Simulation summary

| crystal | space group | functional | volume [Å³/atom] | expt. |
|---|---|---|---|---|
| double perovskite InKCs2F6 | - | MACE-MPA-0 (machine-learned potential) | 21 | - |
| D019 AlTi3 | - | SevenNet-l3i5 (machine-learned potential) | 17 | volume = 16.72 Å³/atom (300 K, diffraction) |
| tetragonal Au2Ca5O8 | I4/mmm | MACE-MPA-0 (machine-learned potential) | 14 | - |
| cubic Co4FeZr | F-43m | EAM (force field) | 13 | - |